Simulation summary

Task: estimate the RPBE result for L21 Pd2ZrSn.
Answer: formation enthalpy -0.7 eV/atom

Q: What does OFR2 give for TiAl3-type TaPd3?
A: The net magnetization is 0.0 μB/atom.

In the lab, Ti3SiC2 (P63/mmc) shows a bulk modulus of 190 GPa.
Task: estimate the vdW-DF-cx result for titanium silicon carbide MAX phase.
Answer: bulk modulus B 194 GPa

Q: What does r2SCANh give for trinickel phosphide (I-4, tetragonal)?
A: The net magnetization is 0.0 μB/atom.

In the lab, Tl2SeO4 (Pnma) shows a = 7.939, b = 6.084, c = 10.965 Å (diffraction, on the paper's own axes).
Task: estimate the PBE+D3 result for β-K2SO4-type thallium selenate (remark: D3 may have made this false).
Answer: unit-cell edge length a 8.237 Å, b 6.229 Å and c lattice constant 11.304 Å

As measured, Pr2Te4O11 (C2/c) has a volume of 15.30 Å³/atom (diffraction).
Task: estimate the GGA-PBE result for Pr2Te4O11 (C2/c, monoclinic).
Answer: atomic volume 16 Å^3/atom

Q: What does revPBE give for scheelite lithium gadolinium fluoride?
A: The formation enthalpy is -3.6 eV/atom.

As measured, KF (Fm-3m) has a zone-centre LO phonon of 326 cm⁻¹ (cubic).
Task: estimate the LDA result for rocksalt potassium fluoride.
Answer: highest Γ-point phonon frequency including LO-TO splitting 339 cm-1 and longitudinal optical phonon frequency at the Γ point 339 cm-1

When CsMnBr3 (P63/mmc) is measured, the ordered moment is 3.5 μB (CsNiCl3 type, for Mn, 4.5 K).
Q: What does rVV10 give for cesium manganese bromide (P63/mmc, hexagonal)?
A: The spin moment per Mn atom is 4.34 μ_B.

In experiments on Tl2S (R3), the band gap is 1.12 eV (anti-CdI2-type superstructure, optical absorption).
Task: estimate the B3LYP result for carlinite (thallium(I) sulfide).
Answer: calculated min. direct gap 1.72 eV

In the lab, Nd3Ni13B2 (P6/mmm) shows a = 5.005, c = 10.904 Å (hexagonal, X-ray diffraction).
Q: What does r2SCAN+D3 give for Nd3Ni13B2 (P6/mmm)?
A: The unit-cell edge length a is 4.967 Å and the c lattice constant is 10.780 Å.

As measured, GaN (P63mc) has a highest zone-centre phonon of 692 cm⁻¹ (300 K, inelastic x-ray scattering).
Task: estimate the HSE06 result for wurtzite GaN (P63mc) (remark: without LO-TO splitting).
Answer: highest Γ-point phonon frequency 708 cm-1

Q: What does revPBE+D3 give for anosovite-type tantalum(V) nitride (remark: the highest polar mode's)?
A: The TO(Γ) frequency is 850 cm-1.

Q: What does G₀W₀@HSE06 give for potassium sulfide (Fm-3m, cubic) (structure from r2SCAN with the rVV10 vdW correction)?
A: The calculated electronic band gap is 4.6 eV.

Task: estimate the vdW-DF-cx result for Cs2ZnGe3Se8 (P212121, orthorhombic).
Answer: formation enthalpy -0.6 eV/atom

Q: What does PBE0 give for marcasite-type iron diselenide (Pnnm, orthorhombic)?
A: The net magnetization is 0.0 μB/atom.